First-principles data

CdMgSSe (space group R3m); HSE06@PBE; calculated band gap 2.24 eV
NbTaNa₂O₆ (space group P4/mmm); HSE06@PBE; calculated band gap 3.84 eV
GeSi₂ (space group I-4m2); r2SCAN; calculated band gap 0.74 eV
Zn₂CdMgTe₄ (space group Cm), (010) surface, 11.0 Å film; PBEsol; calculated band gap 1.72 eV
Li4SSe (space group R-3m), (11-20) surface, 10.4 Å film; HSE06; calculated band gap 4.06 eV
NaCs₂Br₃ (space group P-3m1), (11-20) surface, 7.1 Å film; HSE06@PBE; calculated band gap 4.74 eV
ferroelectric lithium niobate (space group R3c), (11-20) surface, 10.3 Å film; PBE; calculated band gap 3.16 eV; vs lab value: bulk LiNbO3 (ferroelectric, R3c): optical gap 3.78 eV (direct, optical absorption)
MoSTe (space group R3m); HSE06; calculated band gap 0.78 eV
In2GaAlAs4 (space group Cm), (010) surface, 4.2 Å film; PBE; calculated band gap 1.66 eV
CrAgSeTe (space group R3m), (11-20) surface, 3.8 Å film; PBEsol; calculated band gap 0.00 eV
spinel zinc gallate; HSEsol; calculated band gap 3.96 eV
RbKSn2O3 (space group R-3m); GW (G0W0 from PBE); calculated band gap 1.63 eV
GeCSi₄ (space group P-1); PBEsol; calculated band gap 0.35 eV
Janus SnSSe (space group P3m1), two-dimensional crystal, 1 layer; revPBE+D3(BJ); calculated band gap 0.98 eV; vs lab value: SnSSe (alloy, P-3m1): band gap 1.59 eV (nanostructure, diffuse reflectance)
lead fluoride (space group Fm-3m), (111) surface, 10.2 Å film; PBEsol; calculated band gap 4.14 eV; vs lab value: bulk PbF2 (CaF2 type, Fm-3m): band gap 5.0 eV (approximate)
Al₄GaP₃As₂ (space group Imm2), (100) surface, 4.0 Å film; PBE; calculated band gap 2.10 eV
TiZrSn₂O₆ (space group R3m); r2SCAN+rVV10; calculated band gap 2.32 eV
Ni3AgZn4 (space group Cmmm), (010) surface, 12.0 Å film; PBEsol; calculated band gap 0.00 eV
ordered CdS₀.₅Se₀.₅ (space group P3m1), (11-20) surface, 6.3 Å film; PBE+D3(BJ); calculated band gap 1.96 eV
ordered Zr₀.₅Ti₀.₅O₂ (space group I-4m2), (100) surface, 3.9 Å film; HSEsol; calculated band gap 5.18 eV; vs lab value: bulk Zr0.5Ti0.5O2 (alloy, Pbcn): band gap 3.65 eV (diffuse reflectance at room temperature)
ordered In₀.₅Ga₀.₅P (space group P3m1); HSE06@PBE; calculated band gap 1.18 eV; vs lab value: In0.5Ga0.5P (alloy, F-43m): band gap 1.9 eV (298 K, direct, random alloy (disordered Ga/In))
B2 AuMg (space group Pm-3m), (110) surface, 9.2 Å film; LDA; calculated band gap 0.00 eV
GaAlN2 (space group R3m), (11-20) surface, 4.7 Å film; HSE06@PBE; calculated band gap 2.50 eV
PtSSe, sheet; PBEsol; calculated band gap 1.52 eV